First-principles data

## Ba5As2O2 (space group Ima2)
r²SCAN+rVV10 results
volume: 32 Å^3/atom

## rhombohedral La2Cd2Zn15 (space group R-3m, No. 166)
r2SCAN meta-GGA results
volume: 17 Å^3/atom

## rhombohedral V7W (space group R-3m, No. 166)
r2SCAN meta-GGA results
volume: 14 Å^3/atom

## BaSr7Cr8O32 (space group P1)
r2SCAN meta-GGA results
volume: 15 Å^3/atom

## rhombohedral Bi15ScZr16O56 (space group R-3m, No. 166)
r2SCAN meta-GGA results
volume: 14 Å^3/atom

## monoclinic Sr4PI5 (space group C2/m, No. 12)
r2SCAN meta-GGA results
volume: 42 Å^3/atom

## tetragonal BaSr23Ca8O32 (space group P4/mmm, No. 123)
r²SCAN0 results
volume: 16 Å^3/atom

## monoclinic Zr2NbC2 (space group C2/m, No. 12)
r2SCAN meta-GGA results
volume: 15 Å^3/atom

## Al2GeTe (space group I-42d)
r2SCAN meta-GGA results
volume: 27 Å^3/atom

## monoclinic AsN9 (space group P2_1/c, No. 14)
r2SCAN meta-GGA results
volume: 15 Å^3/atom

## monoclinic Pb3Bi(PO4)3 (space group Cc, No. 9)
HSE06 hybrid DFT results
volume: 15 Å^3/atom

## triclinic Mg3Fe4V6O24 (space group P-1, No. 2)
r²SCAN+U results
volume: 12 Å^3/atom

## monoclinic CeHfO4 (space group C2/c, No. 15)
r2SCAN meta-GGA results
volume: 13 Å^3/atom

## orthorhombic Y4PtTe (space group Pnma, No. 62)
r2SCAN meta-GGA results
volume: 27 Å^3/atom

## monoclinic Ta24B6OTe47 (space group Pm, No. 6), ISPIN = 1
r²SCAN+rVV10 results
volume: 26 Å^3/atom

## manganochromite (manganese(II) chromite)
r2SCAN meta-GGA results
volume: 11 Å^3/atom
measured: volume = 10.72 Å³/atom (diffraction)

## orthorhombic Sc6Au5Zn (space group Cmmm, No. 65)
r2SCAN meta-GGA results
volume: 19 Å^3/atom

## monoclinic LiSrGaN2 (space group C2/m, No. 12)
r2SCAN meta-GGA results
volume: 13 Å^3/atom
measured: volume = 13.00 Å³/atom (diffraction)

## monoclinic NaVO2F2 (space group P2_1, No. 4)
r2SCAN meta-GGA results
volume: 13 Å^3/atom
measured: volume = 12.96 Å³/atom (diffraction)

## trigonal NdHfSbO6 (space group P312, No. 149)
r2SCAN meta-GGA results
volume: 14 Å^3/atom

## η-Ti4Zn2N
r²SCAN+rVV10 results
volume: 14 Å^3/atom

## Bi2TiO5 (space group Pnma)
r2SCAN meta-GGA results
volume: 15 Å^3/atom

## CaRuSi (space group P4/nmm)
r2SCAN meta-GGA results
volume: 20 Å^3/atom

## cubic Pd16S7 (space group I-43m, No. 217)
r2SCAN meta-GGA results
volume: 16 Å^3/atom
measured: volume = 15.48 Å³/atom (diffraction)

## NaCl-type gadolinium monotelluride
r2SCAN meta-GGA results
volume: 30 Å^3/atom

## hexagonal CsTaS3 (space group P6_3mc, No. 186)
r2SCAN meta-GGA results
volume: 29 Å^3/atom

## monoclinic Sc2CuSi (space group P2_1/m, No. 11)
r²SCAN+rVV10 results
volume: 18 Å^3/atom

## orthorhombic KGaSb4 (space group Pnma, No. 62)
r²SCAN+rVV10 results
volume: 32 Å^3/atom

## monoclinic Y24Al7OsO48 (space group Cm, No. 8)
r2SCAN meta-GGA results
volume: 13 Å^3/atom

## MnAs2O6 (space group P-31m)
r²SCAN+U results
volume: 10 Å^3/atom

## rhombohedral Y4TeS2 (space group R-3m, No. 166)
r2SCAN meta-GGA results
volume: 26 Å^3/atom

## trigonal Ti2WO6 (space group P-31m, No. 162)
r²SCAN+U+rVV10 results
volume: 11 Å^3/atom